Formula; Space group; System; Theory; Heat of formation [eV/atom]; observed
CsLaO2; P63/mmc; -; PBE; -2.55; -
Hf₃Nb₂Ga₃; No. 193; -; PBE; -0.46; -
Rb₃Re₃AuAs₃; No. 176; -; r²SCAN+rVV10; -0.24; -
B₂SO₆; No. 122; -; PBE0; -1.86; -
RaAl₂Se₄; No. 97; -; HSEsol; -1.45; -
Li₄MgSn₂S₇; No. 9; -; r²SCAN; -1.15; -
LiCoO2; P21/m; no spin; r²SCAN; -1.71; LiCoO2 (R-3m): formation enthalpy = -679.6 kJ/mol (powder, 300 K)
B8 BeSe; -; -; r²SCAN; -0.37; -
Li₂BaMn₂As₃; No. 115; -; r²SCAN; -0.83; -
LiReO₄; No. 1; -; PBE; -1.90; LiReO4 (phase not stated): formation enthalpy = -253.4 kcal/mol (298 K)
AgAlP₂Se₆; No. 163; -; r²SCAN+rVV10; -0.38; -
Li₂SnF₆; No. 162; -; r²SCAN+rVV10; -3.03; -
CsHoZnSe₃; No. 63; -; r²SCAN+rVV10; -1.67; -
Ni₃Ti₂O₈; No. 12; -; r²SCAN+U; -1.95; -
Cu2GaAlS4; P-4m2; -; r²SCAN; -0.83; -
RbHgSb; No. 187; -; HSEsol; -0.43; -
CaZnSb; No. 187; -; r²SCAN; -0.74; -
LaCuPt2Se4; P42/mmc; -; r²SCAN+rVV10; -0.86; -
VCrAs₂; No. 31; -; PBEsol; -0.38; -
Sb4Se3; R-3m; -; PBE; -0.18; -
MnFeO4; I41md; -; r²SCAN+U; -1.54; -
NaFeF4; P21/c; -; r²SCAN; -2.77; -
Li4U3Bi4; P-3m1; -; PBE; -0.12; -
LiLaSnP₂; No. 36; -; r²SCAN; -0.90; -